First-principles data

formula; symmetry; measured; functional; computed smallest direct gap [eV]
wurtzite GaP; P63mc; GaP (P63mc): band gap 2.19 eV (nanostructure, film, 10 K, photoluminescence excitation); PBE; 1.285